Simulation summary

## Pt₆CuSb in P4/mmm, P4/mmm order with 33% unlike pairs
r²SCAN results
volume: 15 Å³/atom

## Nb₇Sn in I4/mmm
AM05 results
volume: 18 Å³/atom

## GaAlPAs in Pmm2, -2% biaxial strain in the (001) plane
GGA-PBEsol results
volume: 21 Å³/atom

## C₂H₈CdN₂O₄Te₂ in P2₁/c, at 8 GPa
r2SCAN+rVV10 results
volume: 11 Å³/atom

## La₂ScAg in I4/mmm
r²SCAN results
volume: 29 Å³/atom

## ordered MgS₀.₁₂₅Se₀.₈₇₅ in P3m1, -4.5% biaxial strain in the (0001) plane
r²SCAN results
volume: 24 Å³/atom

## ScGe2GaTe5 in P3m1
r2SCAN+rVV10 results
volume: 28 Å³/atom

## Zr2Co4MgZn in Amm2
HISS results
volume: 14 Å³/atom

## Pb₂TiO₄ in I4/mmm
SevenNet-l3i5 (machine-learned potential) results
volume: 14 Å³/atom

## Mg₂ZnBN₃ in I4/mmm
DFT-LDA results
volume: 10 Å³/atom

## Nb₂WTiO₈ in Cmmm
r²SCAN results
volume: 11 Å³/atom

## CeScSi in I4/mmm
mBEEF results
remark: doubtful: the cell isn't fully relaxed
volume: 25 Å³/atom
observed: volume 24.26 Å³/atom (diffraction)

## FeAl in Pm-3m
GGA-PBEsol results
volume: 12 Å³/atom
observed: volume 12.32 Å³/atom (diffraction)

## PdCu₂Al₃ in P4/mmm, +0.8% biaxial strain in the (001) plane
EAM (force field) results
remark: doubtful: it relaxed to a cell whose proportions differ from the given one's by over 8%
volume: 15 Å³/atom

## Ba₂Lu₂O₅ in P4/mmm, at 20 GPa
GGA-PBEsol results
volume: 14 Å³/atom

## BaCoSn₃ in I4mm
r²SCAN results
volume: 25 Å³/atom